Crystal  Space group  experiment  Functional  Result
Cs2KSc3Hf2S10  Cm  -  r2SCAN+rVV10  frequency of the lowest Γ-point optical mode 44 1/cm; ω_max(Γ) with LO–TO splitting 370 1/cm
PbBi2S4  R-3m  -  r2SCAN, of the electrons alone, at long wavelengths  n 3.311; n_max − n_min 0.899
Ba2Ca2P2O  I4/mmm  -  r2SCAN+rVV10  net magnetic moment μ 0.00 μ_B/atom
Na2PtBr6  P21/c  -  r2SCAN+rVV10  net magnetic moment μ 0.00 μ_B/atom
BaCd2P2  P-3m1  -  r2SCAN  averaged effective mass of the heavier carrier type (electron or hole) 0.43 m0
Bi2CdTe4  R-3m  -  r2SCAN+rVV10  density ρ 7.51 g cm⁻³; E_compound − E_competing phases 20 meV atom⁻¹; cohesive energy E_c 2.67 eV atom⁻¹
CsSbSe2  P21/c  -  r2SCAN+rVV10  net magnetic moment μ 0.00 μ_B/atom
Ar3Hg  P63/mmc  -  r2SCAN+D3  electron effective mass 0.53 m0
NbOF3  Cm  -  r2SCAN+rVV10  atomic volume 12.8 Å3/atom
CuIn5S8 thiospinel  -  CuIn5S8 (alloy, Fd-3m): band gap 1.28 eV (300 K, photoresponse edge of a surface barrier)  r2SCAN  calculated electronic band gap 0.38 eV
LaZr2Si2  Cmmm  -  r2SCAN  atomic volume 22.4 Å3/atom
Na2CdSnS4  Pc  -  r2SCAN  E_form -0.95 eV atom⁻¹